When Ga2AsBi in I-42d, No. 122 (external pressure of 4.5 GPa) is calculated with PET-OMAD-S (machine-learned potential), the mean atomic volume is 24.8 Å³/atom.
We ran mBJ on ordered Ag2Al0.5Ga0.5BS4 in C2, No. 5 and found that its harmonic average of the effective mass of holes over crystal directions is 1.163 m0.
We ran PBEsol on PtCu3 in Pm-3m (-1.5% uniaxial strain along [110]) and found that its average DOS within approximately ±0.2 eV of the Fermi level is 0.472 states/eV per atom, its strain energy E_s is 1.623 meV per atom and its axial stress under uniaxial loading (tensile positive) is -2.852 GPa.
When KLaIn2Cl6 in R3, No. 146 is calculated with B3PW91, the calculated min. direct gap is 5.217 eV.
When SiO2 in P2_12_12_1, No. 19 (biaxially strained by +1% in the (001) plane) is calculated with PBEsol, the unit-cell parameter a is 7.105 angstrom, the lattice parameter b is 7.206 angstrom, the c lattice constant is 7.147 angstrom, the mass density is 2.181 g cm⁻³, the average nearest-neighbor distance is 1.620 angstrom and the shortest O–neighbor distance in the first coordination shell is 1.619 angstrom. In experiments on SiO2 (P212121), a = 7.09, b = 7.22, c = 7.3 Å (diffraction, on the paper's own axes). In experiments on unstrained SiO2 (β-tridymite, P212121), the density is 2.239 g/cm³ (428 K).
When Mg2Au2Ga in Fdd2, No. 43 is calculated with LDA, the heat of formation is -0.43 eV/atom.
We ran PET-OMat-S (machine-learned potential) on NiAuAg4 in P4/mmm, No. 123 and found that its elastic stiffness c44 is 22.97 GPa and its ν_H is 0.452.
When CoAl3 in P6_3/mmc, No. 194 is calculated with HSE12s, the calculated VBM–CBM gap is 0.00 eV.
When UAuAs2 in P4/nmm, No. 129 is calculated with PET-OMat-S (machine-learned potential), the K_0 is 96 GPa.
We ran HSE06 on Ti2BiSb3 in Fmm2, No. 42 (biaxially strained by -0.5% in the (001) plane) and found that its calculated VBM–CBM gap is 0.00 eV.
When TiRuIr2Si5 in P3m1, No. 156 is calculated with r2SCAN-L (remark: doubtful: it includes the strain energy of another functional's geometry), the heat of formation is -0.45 eV/atom.
We ran LDA (VWN) on HfFeNi6 in P4/mmm, No. 123 (+2% [001] uniaxial strain) and found that its average DOS within approximately ±0.2 eV of the Fermi level is 0.564 states/eV per atom, its spin polarization near the Fermi level is -26.90 % and its maximum local spin moment is 2.938 Bohr magnetons.